Simulation summary

[r²SCAN, of the electrons alone, at long wavelengths] InMoO4 [C2/m]: optical birefringence = 0.768, refr. index = 2.584
[r²SCAN, of the electrons alone, at long wavelengths] ordered Na0.25Li0.75I [Pca2_1]: optical birefringence = 0.013, refr. index = 1.711
[r²SCAN, of the electrons alone, at long wavelengths] TlC2O2 [C2/m]: optical birefringence = 0.529, refr. index = 2.078
[HSE06, of the electrons alone, at long wavelengths] RbNbO2 [P63/mmc]: optical birefringence = 1.111, refr. index = 2.850
[r²SCAN, of the electrons alone] Ba2SrI6 [I4/mmm]: optical birefringence = 0.003, refr. index = 1.903
[HSE06, of the electrons alone, at long wavelengths] MgO2 [P63/mmc]: optical birefringence = 0.263, refr. index = 1.656
[HSE06, of the electrons alone, at long wavelengths] Ba2AuSb [Fm-3m]: optical birefringence = 0.000, refr. index = 3.820
[r²SCAN, of the electrons alone] monoclinic silicon arsenide: optical birefringence = 0.539, refr. index = 3.080
[r²SCAN, of the electrons alone] lithium tetrafluoroaluminate [Cmmm]: optical birefringence = 0.026, refr. index = 1.405
[r²SCAN, of the electrons alone, at long wavelengths] HgAlS2 [C2/m]: optical birefringence = 0.548, refr. index = 2.427
[r²SCAN, of the electrons alone] ZnBe2(BO3)2 [P-1]: optical birefringence = 0.058, refr. index = 1.745
[r²SCAN, of the electrons alone, at long wavelengths] Bi(BF4)F2 [P21]: optical birefringence = 0.065, refr. index = 1.601
[HSE06, of the electrons alone, at long wavelengths] KAg(CN)2 [P-31c]: optical birefringence = 0.125, refr. index = 1.497 [measured: refractive index 1.63 (at 589 nm, along c, 298 K)]
[r²SCAN, of the electrons alone, at long wavelengths] ScTeCl [Cmcm]: optical birefringence = 1.009, refr. index = 2.690
[r²SCAN, of the electrons alone, at long wavelengths] ZnInGaSe4 [I-4]: optical birefringence = 0.030, refr. index = 2.628
[r²SCAN, of the electrons alone] 2H-lead iodide: optical birefringence = 0.315, refr. index = 2.379 [measured: refractive index 2.7]
[r²SCAN, of the electrons alone, at long wavelengths] Cs2Pd3S4 [Fmmm]: optical birefringence = 0.535, refr. index = 2.458
[r²SCAN, of the electrons alone] Cs3Sn2Br7 [I4/mmm]: optical birefringence = 0.436, refr. index = 2.251
[r²SCAN, of the electrons alone, at long wavelengths] aluminum oxychloride [Pca2_1]: optical birefringence = 0.037, refr. index = 1.593
[r²SCAN, of the electrons alone, at long wavelengths] Tl2SiSe3 [P-1]: optical birefringence = 0.290, refr. index = 2.740
[HSE06, of the electrons alone, at long wavelengths] alpha-magnesium hydride [P4_2/mnm]: optical birefringence = 0.010, refr. index = 1.915 [measured: refractive index 1.95 (alpha, rutile type, at 589.3 nm, in the basal plane, optical measurement)]
[r²SCAN, of the electrons alone, at long wavelengths] LiTaOCl4 [C2/m]: optical birefringence = 0.136, refr. index = 1.980
[r²SCAN, of the electrons alone] beta-hafnium nitride iodide: optical birefringence = 0.255, refr. index = 2.494
[r²SCAN, of the electrons alone] Tl2HgSiTe4 [I-42m]: optical birefringence = 0.183, refr. index = 3.481